{"formula": "FeCoNi", "sg": "Amm2, #38", "case": "biaxial ε_∥ = -3%, (001) plane", "xc": "DFT (PBEsol)", "lattice constant a [Å]": 3.922, "lattice constant b [Å]": 2.377, "lattice constant c [Å]": 13.26, "density [g/cm³]": 9.318, "mean distance to the nearest neighbour [Å]": 2.377, "shortest distance from Ni to its first shell of neighbours [Å]": 2.377}
{"formula": "TiTaC2", "sg": "R-3m, #166", "xc": "DFT (PBE)", "density of states within about 0.2 eV of the Fermi level [states/eV per atom]": 0.296, "mean Fermi velocity [10⁵ m/s]": 6.751}
{"formula": "W2Se3Te", "sg": "Pmn21, #31", "xc": "PET-OMat-S+D3(BJ) (machine-learned potential)", "volume [Å³ per atom]": 21.3}
{"formula": "SnNb3C2Ge2", "sg": "P3m1, #156", "xc": "DFT (PBE)", "remark": "doubtful", "volume [Å³ per atom]": 17.9}
{"formula": "Tl3Br2I", "sg": "P-6m2, #187", "case": "-0.5% [0001] uniaxial strain", "xc": "DFT (PBEsol)", "remark": "without LO-TO splitting", "highest zone-center phonon frequency [cm⁻¹]": 111}
{"formula": "Sn2Ge5Si", "sg": "R3m, #160", "case": "biaxial ε_∥ = -2%, (0001) plane", "xc": "DFT (PBEsol)", "lattice constant a [Å]": 4.034, "lattice constant c [Å]": 41.71, "density [g/cm³]": 5.327, "mean distance to the nearest neighbour [Å]": 2.495, "shortest distance from Sn to its first shell of neighbours [Å]": 2.577, "longest distance from Sn to its first shell of neighbours [Å]": 2.715}
{"formula": "Sr2ZnBi2", "sg": "Ibam, #72", "case": "+1.2% [001] uniaxial strain", "xc": "DFT (PBE)", "energy relative to the unstrained cell [meV/atom]": 0.643, "uniaxial stress, positive in tension [GPa]": 0.529}
{"formula": "Ca2ZrTiO6", "sg": "P4/mmm, #123", "xc": "DFT (PBEsol)", "formation energy [eV per atom]": -3.16}
{"formula": "Al2AsSb", "sg": "P3m1, #156", "case": "+1% [0001] uniaxial strain", "xc": "DFT (PBE)", "mean transverse strain [%]": -0.188}
{"formula": "KLaZrTiO6", "sg": "F-43m, #216", "xc": "DFT (PBEsol)", "density [g/cm³]": 5.354, "mean distance to the nearest neighbour [Å]": 2.131, "lattice constant a [Å]": 8.003, "mean distance from the Zr site to its 6 nearest neighbours [Å]": 2.060}
{"formula": "HgTe5", "sg": "Pmna, #53", "xc": "PET-OMAD-S (machine-learned potential)", "volume [Å³ per atom]": 31.0}
{"formula": "ZnO", "xc": "WC", "calculated band gap [eV]": 0.59, "observed": "band gap = 3.35 eV (wurtzite, 300 K, direct)"}
{"formula": "AgAl", "sg": "P-6m2, #187", "xc": "PW91", "volume [Å³ per atom]": 17.2, "observed": "AgAl (R-3m): volume = 17.18 Å³/atom (diffraction)"}
{"formula": "ZrWN", "sg": "P4/nmm, #129", "xc": "WC+SOC", "density of states within about 0.2 eV of the Fermi level [states/eV per atom]": 0.910}
{"formula": "sinoite (Si2N2O)", "xc": "GW (G0W0@PBE)", "calculated band gap [eV]": 7.09}
{"formula": "Y2ZrO5", "sg": "C2/c", "xc": "DFT (PBE)", "remark": "without LO-TO splitting", "highest zone-center phonon frequency [cm⁻¹]": 679}